First-principles data

## CoZrP2 (P4/nmm, no. 129)
r2SCAN results
V/N: 14.5 Å3/atom

## LiSrCO3F (P-6, no. 174)
r2SCAN results
V/N: 11.7 Å3/atom

## SnF3 (I4/mmm)
r2SCAN results
V/N: 14.7 Å3/atom

## Ag2RuSc2 (I4/mmm, no. 139)
PBEsol results
V/N: 17.2 Å3/atom

## Ac4O5Te (P-3m1)
HSE06 results
V/N: 21.3 Å3/atom

## HfFeRu2 (Fm-3m)
r2SCAN results
V/N: 15.0 Å3/atom

## ZnBN (R-3m)
r2SCAN+rVV10 results
V/N: 11.8 Å3/atom

## MnNi3O4 (Pmmm, no. 47)
r2SCAN+U results
V/N: 9.6 Å3/atom

## TiSr2BaO5 (Immm, no. 71)
r2SCAN results
V/N: 15.1 Å3/atom

## Na2Li3Hg2Bi5 (I4mm)
r2SCAN+rVV10 results
V/N: 25.1 Å3/atom

## Zn4Y3CsTe2 (R-3m, no. 166)
r2SCAN results
V/N: 27.7 Å3/atom

## SnGa6Ta2C (R-3m, no. 166)
PBEsol results
V/N: 17.2 Å3/atom

## rorisite (CaClF) (P4/nmm, no. 129)
r2SCAN results
V/N: 17.1 Å3/atom
experiment: volume = 17.23 Å³/atom (diffraction)

## ScZn2KTe4 (C2/m, no. 12)
r2SCAN results
V/N: 32.2 Å3/atom

## Cd6KAs4 (R-3m, no. 166)
r2SCAN results
V/N: 26.1 Å3/atom

## HgCdPCl (C2/m)
r2SCAN+rVV10 results
V/N: 24.1 Å3/atom

## Cs2CF6 (Fm-3m)
HSE06 results
V/N: 19.0 Å3/atom

## In2AuNa (Cmcm, no. 63)
r2SCAN results
V/N: 23.1 Å3/atom

## Ca3B2N3 (Cmmm, no. 65)
r2SCAN results
V/N: 13.6 Å3/atom

## LiBS4 (C2/c, no. 15)
r2SCAN results
V/N: 18.9 Å3/atom

## TaSeS (P3m1, no. 156)
vdW-DF3-opt2 results
V/N: 20.3 Å3/atom

## BiF3 (P-3m1)
r2SCAN+rVV10 results
V/N: 16.3 Å3/atom
experiment: BiF3 (Fm-3m): volume = 12.09 Å³/atom (295 K, diffraction)

## BiO(IO3) (Pca21)
r2SCAN+D4 results
V/N: 14.8 Å3/atom
experiment: volume = 14.96 Å³/atom (296 K, diffraction)

## CdS (P3m1, no. 156)
HSE06+D3 results
V/N: 24.0 Å3/atom
experiment: CdS (F-43m): volume = 24.81 Å³/atom (diffraction)

## Ti2O7S (F222, no. 22)
r2SCAN+rVV10 results
V/N: 12.9 Å3/atom

## MoLiO3F (C2/m, no. 12)
HSE06 results
V/N: 12.8 Å3/atom

## Th3CSb (Cmcm, no. 63)
r2SCAN results
V/N: 26.2 Å3/atom

## SrVO2(PO4) (P21/c)
r2SCAN results
V/N: 12.7 Å3/atom
experiment: volume = 12.65 Å³/atom (diffraction)

## Pd2Nb (Immm, no. 71)
r2SCAN results
V/N: 15.6 Å3/atom

## SnSrF4 (P4/nmm, no. 129)
r2SCAN results
V/N: 15.9 Å3/atom

## KMnCl3 (Pm-3m)
r2SCAN+U+rVV10 results
V/N: 24.9 Å3/atom

## ordered Ba0.5Sr1.5As (P-3m1, no. 164)
r2SCAN results
V/N: 47.6 Å3/atom